DFT results

crystal; space group; case; theory; remark; result; measured
Pt2AuTe3(0001) surface; #164; t_film = 10.2 Å; GGA-PBEsol; -; work function 4.85 eV; -
Sc3Bi2Te; C2/c; -; r2SCAN meta-GGA; -; formation energy -1.02 eV atom⁻¹; -
Ba2InSbSe5; #4; Br-for-Se substitution (next to 1 In and 2 Sb), 1 out of 20; BEEF-vdW; doubtful: it includes the strain energy of another functional's geometry; substitution energy E_sub -0.28 eV; -
TiNb2Ge6; #21; -; SCAN; -; DOS within ~0.4 eV of EF 0.317 states/eV per atom; -
Nb8V2Mo; -; (100) thin film, thickness: approx. 8 Å, indexing: ordered cell, substitution: Ta for outermost V; GGA-PBEsol; -; work function 3.92 eV; -
YPt2Cu; P4/mmm; neutral Y-on-Pt antisite, 32-atom cell, from the pure elements; HSE06 hybrid DFT; doubtful: it includes the strain energy of another functional's geometry; formation energy 2.86 eV; -
ordered Mg0.5Hg0.5Se(110) surface; #122; t_film = 10.6 Å; GGA-PBEsol; -; E_vac − E_CBM 4.42 eV; -
ordered Hg0.5Zn0.5Se0.5Te0.5(100) surface; #31; t_film = 8.5 Å; DFT-LDA; -; ionization energy 5.30 eV; -
HfTiMoCu; #99; neutral Mo on the Hf site, pure-element reservoirs, 32-atom supercell; r2SCAN+SOC; doubtful: it includes the strain energy of another functional's geometry; formation energy 0.66 eV; -
MnAlF5; #63; Fe-for-Mn substitution, 1 out of 6; r2SCAN+rVV10; doubtful: it includes the strain energy of another functional's geometry; substitution energy E_sub 1.67 eV; -
Ca3Cu8Ga3; P-1; neutral Ca vacancy (4-fold site), 28-atom cell; r2SCAN meta-GGA; -; DOS within ~0.4 eV of EF 0.399 states/eV per atom; -
RuRh2Ga3; #123; neutral Ru on the Rh site, pure-element reservoirs, 24-atom supercell; r2SCAN+rVV10; -; formation energy 0.76 eV; -
Mg2Pb; Fm-3m; Cu substituting for Mg, 1 in 16; r2SCAN meta-GGA; -; "cell length a 6.785 Å; mean dopant–neighbour distance over the 4 closest atoms 2.880 Å; volumetric strain based on volume per atom -1.530 %"; -
IrIn6; #123; Cu-for-Ir substitution, 1 out of 4; r2SCAN+rVV10; -; DOS within ~0.4 eV of EF 0.436 states/eV per atom; -
LaPd6Te2(100) surface; #107; t_film = 6.2 Å; r2SCAN meta-GGA; -; work function 4.19 eV; -
Ga2S2Te; Cc; (010) surface, 10.4 Å film; HSE06 hybrid DFT; -; calculated band gap 1.74 eV; -
Na2PdNiO4; #10; Cu-for-Pd substitution, x_Cu = 25%; GGA-PBEsol; doubtful: two programs disagree under PBEsol; "DOS within ~0.4 eV of EF 0.310 states/eV per atom; total magnetic moment per cell 7.821 Bohr magnetons"; -
CrSCl; #59; two-dimensional structure, 2-layer slab; rVV10; -; cleavage energy Ecl 0.33 J m-2; -
Cd3S2Se(010) surface; #43; t_film = 6.3 Å; HSE06 hybrid DFT; -; "⟨dNN⟩ 2.507 Å; z_max − z_min of the slab's atomic positions 4.683 Å; shortest interatomic distance 2.465 Å"; -
Sc2CoNiGa10; #123; neutral Ga vacancy (next to 8 Ga and 4 Sc), periodic cell with 28 atoms; r2SCAN meta-GGA; -; "mean outward relaxation of the nearest neighbours around the defect -0.049 Å; maximum atomic displacement in the host lattice 0.091 Å"; -
ordered Cs2Rb0.5K0.5Sb; #187; neutral Sb vacancy (next to 8 Cs and 3 Rb), periodic cell with 32 atoms; DFT-LDA; doubtful; "total magnetic moment per cell 0.000 Bohr magnetons; highest spin moment of any atom 0.000 Bohr magnetons"; -
monoclinic Ga2S3; -; Cd-for-Ga substitution (site 2 of 2), 1 out of 12; GGA-PBEsol; doubtful; "total magnetic moment per cell 0.223 Bohr magnetons; highest spin moment of any atom 0.053 Bohr magnetons"; -
PdAl2; #62; Li-for-Pd substitution, 1 out of 8; DFT-LDA; -; DOS within ~0.4 eV of EF 0.254 states/eV per atom; -
Nb3W3Mo; #8; neutral Mo on the Nb site (site 2 of 3), pure-element reservoirs, 28-atom supercell; GGA-PBEsol; -; formation energy -0.09 eV; -
A-type La2O3; -; -; GGA-PBEsol; -; formation energy -3.46 eV atom⁻¹; formation enthalpy -435 kcal/mol (298 K)
Ti7Co6(10-11) surface; #166; t_film = 12.5 Å; r2SCAN meta-GGA; -; "⟨dNN⟩ 2.423 Å; z_max − z_min of the slab's atomic positions 11.79 Å; shortest interatomic distance 2.352 Å"; -
Ca2CdBi2(100) surface; #36; t_film = 9.5 Å; HSE06 hybrid DFT; -; ionization energy 4.16 eV; -
Ge3Se5O; #1; -; GGA-PBEsol; -; effective mass of electrons 0.63 m_e; -
RhCo4Al5(110) surface; #123; t_film = 8.1 Å; r2SCAN meta-GGA; -; DOS within ~0.2 eV of EF 0.556 states/eV per atom; -
HgZn3STe3; Amm2; (010) surface, 21.2 Å film; HISS; -; calculated smallest direct gap 1.281 eV; -
rock-salt YBi; -; -; GGA-PBEsol; -; "cell length a 6.238 Å; density ρ 8.149 g/cm3; ⟨dNN⟩ 3.119 Å; average bond length from Y to its 6 closest atoms 3.119 Å"; a = 6.261 Å
Ba3CaAu; #166; Hf-for-Ca substitution, 1 out of 7; HISS; -; DOS within ~0.4 eV of EF 1.162 states/eV per atom; -